First-principles data

| compound | symmetry | case | theory | remark | work function [eV] | experiment |
|---|---|---|---|---|---|---|
| CuNi₂I₆ | C2/m | two-dimensional crystal, 2 layers | WC | not the ground state | 5.26 | - |
| Ta₂Sn₂Se₅S₃ | - | two-dimensional crystal | WC | - | 5.25 | - |
| NbCo3 | P63/mmc | (0001) surface, 6.2 Å film | rSCAN | - | 5.09 | - |
| PdRu₃ | Pm3̄m | (1 1 1) facet, 8.7 Å film | r2SCAN+rVV10 | - | 5.12 | - |
| L12 MgAg₃ | - | (1 1 1) facet, 7.1 Å film | r2SCAN+D4 | - | 4.25 | - |
| ScBiSb2Te6 | - | Pb substituting for Sb (site 1 of 2) in a sheet, 1 in 4 | DFT (PBE) | doubtful | 4.85 | - |
| Ni₃AuIn₂ | I4mm | (1 0 0) facet, 7.8 Å film | r2SCAN meta-GGA | - | 4.50 | - |
| Sr₂Ca₂SiGe | Pmn2₁ | (1 0 0) facet, 4.9 Å film | DFT (PBEsol) | - | 2.11 | - |
| ordered Sn₀.₅Ge₀.₅S | - | Al at the Sn position (AlSn) in a sheet, 12.5% Al | DFT (PBE) | doubtful | 4.00 | - |
| ordered In₀.₅Ga₀.₅Se | - | Cd at the In position (CdIn) in a sheet, 11.1% Cd | DFT (PBEsol) | doubtful | 5.79 | - |
| θ-Al₂Cu | - | (1 0 1) facet, 5.6 Å film | vdW-DF-cx | - | 4.34 | - |
| Ge₃SSeTe | P3m1 | two-dimensional crystal, 1 layer | DFT-LDA | doubtful | 5.68 | - |
| Ga2InSb3 | P3m1 | (11-20) surface, 6.6 Å film | DFT (PBEsol) | doubtful | 4.61 | - |
| Fe3Co3NiPd2 | P31m | (10-10) surface, 15.4 Å film | DFT (PBEsol) | - | 4.54 | - |
| lanthanum hexaboride (LaB₆) | Pm3̄m | (1 1 1) facet, 7.2 Å film | DFT (PBEsol) | - | 4.50 | work function 2.8 eV (single crystal, (111) face, 300 K, field-emission retarding potential) |
| YHg | Pm3̄m | (1 1 0) facet, 10.4 Å film | optB88-vdW | - | 3.75 | - |
| rock-salt titanium mononitride | Fm3̄m | (0 0 1) facet, 8.5 Å film | PBE+rVV10L | - | 2.89 | TiN (Fm-3m): work function 3.74 eV |
| hcp Cu | P63/mmc | (10-11) surface, 7.9 Å film | SCAN | - | 4.71 | Cu (Fm-3m): work function 4.59 eV |
| CaF2-type nickel disilicide | - | (1 1 1) facet, 15.6 Å film | DFT-LDA | - | 4.66 | NiSi2 (Fm-3m): work function 5.03 eV |
| Pt₂Ga₃ | - | film, in (0001) orientation,, about 10 Å thick, with Ge for the outermost Ga | DFT (PBE) | - | 4.40 | - |
| CuSnO2 | P4mm | sheet, 3 layers | DFT-LDA | doubtful | 5.38 | - |
| BeNi₃Al₂ | - | film, in (010) orientation,, about 12 Å thick ({110} on the underlying cubic axes), with Si for the outermost Al | DFT (PBE) | - | 4.95 | - |
| body-centered cubic lithium metal | - | (1 1 0) facet, 4.9 Å film | DFT (PBEsol) | - | 3.40 | Li (Im-3m): work function 2.9 eV |
| PtPdSi₂ | P2₁/m | (0 1 0) facet, 3.6 Å film | DFT (PBE) | - | 4.96 | - |
| tricopper antimonide (Cu₃Sb) | - | film, in (100) orientation,, about 9 Å thick, with Li for the outermost Cu | DFT-LDA | - | 3.56 | - |
| Ni₂Cu₃ | C2/m | (0 0 1) facet, 8.0 Å film | r2SCAN+rVV10 | - | 4.49 | - |
| TiCoNiSi6 | I4mm | (100) surface, 7.2 Å film | r2SCAN meta-GGA | - | 4.76 | - |
| manganese metal (Mn) | P4₁32 | (0 0 1) facet, 4.4 Å film | DFT-LDA | doubtful | 4.77 | Mn (bcc): work function 4.1 eV |
| NaGa4 | I4/mmm | (100) surface, 8.4 Å film | rev-vdW-DF2 | - | 4.03 | - |
| IrAl | - | film, in (110) orientation,, about 11 Å thick, with Pt for the outermost Al | DFT-LDA | - | 6.17 | - |
| tantalum disilicide (TaSi₂) | - | film, in (0001) orientation,, about 11 Å thick, with Nb for the outermost Ta | r2SCAN+SOC | - | 4.08 | - |
| Al2GeI2 | - | P substituting for Ge in a sheet, 1 in 7 | DFT (PBE) | - | 4.57 | - |